First-principles data

## CrTaO4 [I41md]
r²SCAN results
compression modulus: 234 GPa
measured: CrTaO4 (alloy, P42/mnm): bulk modulus = 181 GPa

## NiMnO₄H₂ [C2/m]
r²SCAN+rVV10 results
compression modulus: 127 GPa

## NeCoF₃ [I4/mcm]
r²SCAN+U results
atomic volume: 11.3 Å³/atom

## LaSO₄I [P1̄], start: HSE06
GW (G0W0 from HSE06) results
calculated bandgap: 5.34 eV

## La2ZnAl3 [R-3m]
r²SCAN results
atomic volume: 21.9 Å³/atom

## CrInMnI₆ [P3̄1c]
r²SCAN+U+rVV10 results
atomic volume: 34.2 Å³/atom

## Pt₂Te₃ [R3̄c], spin-restricted
optB86b-vdW results
atomic volume: 25.1 Å³/atom
measured: Pt2Te3 (R-3m): volume = 23.54 Å³/atom (diffraction)

## CrTlCs₂Se₃ [C2/m]
GGA-PBE results
magnetic moment per atom: 0.00 μB per atom

## KOH·2H₂O [P4mm], compare: mixture
GGA-PBE results
volume per atom (PBE): 10.07 Å³/atom
energy of formation calculated with the PBE functional: -1.165 eV atom⁻¹
measured: KOH(H2O)2 (phase not stated): formation enthalpy = -251.2 kcal/mol (298.15 K)

## ScNdSe₃ [Pnma]
GGA-PBE results
volumetric mass density: 5.55 g/cm³
energy relative to the most stable decomposition products: 0 meV atom⁻¹

## CaThN2 [I41/amd]
HSE results
calculated bandgap: 1.87 eV

## MnZrGe [Pnma]
r²SCAN results
atomic volume: 17.1 Å³/atom

## Zr2Cu [Cmce]
r²SCAN results
formation energy per atom: 0.07 eV atom⁻¹
measured: Zr2Cu (I4/mmm): formation enthalpy = -32.85 kJ/mol, or -0.1135 eV/atom (high-temperature calorimetry)

## AgScS2 [R3m]
DD-r²SCANH with spin-orbit coupling results
DD-r2SCANH minimum direct gap minus fundamental gap: 0.80 eV

## TiMgH₄ [R3̄m]
r²SCAN results
formation energy per atom: -0.37 eV atom⁻¹

## Zr₃AgSe₆ [P3̄1m]
r²SCAN+rVV10 results
atomic volume: 24.3 Å³/atom